PBEsol+DMFT gives a film with its surfaces parallel to the (001) planes of Ni5GeAs2 (about 11 Å thick (on the ordered crystal's own axes)) a largest lasting moment of a d shell in the paramagnet of 0.070 μB, a largest instantaneous moment of a d shell of 1.001 μB and a mass enhancement of the quasiparticles of 1.352.

r2SCAN meta-GGA gives TiMnCoGe [F-43m] a volume of 12 Å³ per atom.

SOGGA11 gives a neutral Mo-on-Nb antisite in NbMo5PtAg [Pmm2] (32-atom cell) a density of states within about 0.4 eV of the Fermi level of 0.995 states/eV per atom.

MS-PBEl predicts that Ti6Ir7Al16 [Fm-3m] (remark: doubtful: it includes the strain energy of another functional's geometry) has a formation energy of -0.8 eV per atom.

r2SCAN meta-GGA gives Ni substituting for Ag (12-fold site) in Ag3Cu4 [I4/mmm] (1 in 15) a lattice constant a of 2.785 Å, a lattice constant c of 24.84 Å, a mean distance from the doped site to its 12 nearest neighbours of 2.814 Å and a change in volume per atom of -1.495 %.

HSE06 hybrid DFT predicts that Mg6Cd9Bi2Se13 [Cm] (far pair) has a calculated widest gap near the Fermi level of 0.772 eV and a calculated gap between filled and empty levels of 0.772 eV.

PBEsol+SOC gives NpSi [Cmcm] a density of states within about 0.2 eV of the Fermi level of 2.055 states/eV per atom.

MACE-MPA-0 (machine-learned potential) predicts that neutral interstitial H in CaY2Ag6 [P6/mmm] (27-atom cell, from the pure elements) has a formation energy of -0.2 eV.

HISS predicts that ScCoC2 [P4/nmm] has a volume of 10 Å³ per atom.

TM gives the (11-20) surface of SrRu2O6 [P-31m] (10.5 Å film) a calculated band gap of 0.0 eV. Experiment gives bulk SrRu2O6 (P-31m) a band gap of 0.4 eV (single crystal, 10 K, Ru L3 RIXS).

r2SCAN meta-GGA predicts that Sn incorporated on the Si sublattice (next to 5 Si, 1 Ta and 4 W) in TaW2Mo2Si10 [I4/mmm] (10% Sn) has a lattice constant a of 3.248 Å, a lattice constant c of 40.50 Å, a mean distance from the doped site to its 10 nearest neighbours of 2.871 Å and a change in volume per atom of 4.733 %.

PET-OMat-S (machine-learned potential) predicts that the (010) surface of Pt7Cu5 [C2/m] (8.1 Å film) has a surface energy of 1.9 J/m².

HSE06 hybrid DFT predicts that NaLiTe (010) [Pnma] (9.1 Å film) has a calculated smallest direct gap of 2.846 eV.

HSE06 hybrid DFT gives neutral interstitial C in TiIrGe [Pnma] (24-atom cell, from the pure elements) (remark: doubtful: it includes the strain energy of another functional's geometry) a formation energy of 1.5 eV.

DFT (PBEsol) predicts that La2Ir3RhSi4 [P-4m2] has a density of states within about 0.4 eV of the Fermi level of 0.430 states/eV per atom.

r2SCAN meta-GGA gives SrCaMg2Zn2Ge4 [C222] (remark: doubtful: it includes the strain energy of another functional's geometry) a formation energy of -0.4 eV per atom.

SevenNet-0 (machine-learned potential) gives YCo2B2C [I4/mmm] a volume of 11 Å³ per atom.

PBEsol+DMFT predicts that MnPt6Zn5 (010) [Cmmm] (12.0 Å film) (remark: not the ground state) has a largest lasting moment of a d shell in the paramagnet of 3.821 μB and a largest instantaneous moment of a d shell of 3.932 μB.

r2SCAN+SOC predicts that TiPd7 [I4/mmm] (remark: doubtful) has a density of states within about 0.4 eV of the Fermi level of 0.765 states/eV per atom.

HSE06 hybrid DFT gives a neutral Br interstitial in TlCdAsBr6 [P312] (27-atom cell) a calculated widest gap near the Fermi level of 2.869 eV and a calculated gap between filled and empty levels of 0.000 eV.

SevenNet-l3i5 (machine-learned potential) predicts that Nb6Mo2CoNi3Cu4 [Fmm2] (remark: doubtful: it relaxed to a cell whose proportions differ from the given one's by over 8%) has a formation energy of 0.0 eV per atom.

r2SCAN meta-GGA predicts that a neutral Ag vacancy (4-fold site) in Sr2Ag3Zn4Sn [P-4m2] (30-atom cell, from the pure elements) has a formation energy of 0.5 eV.

HSEsol predicts that ZrCl2I2 [P2/c] has a calculated widest gap near the Fermi level of 2.987 eV and a calculated gap between filled and empty levels of 2.987 eV.

HSE06 hybrid DFT gives the (110) surface of AuBi [Fm-3m] (6.2 Å film) (remark: doubtful) a density of states within about 0.2 eV of the Fermi level of 0.358 states/eV per atom.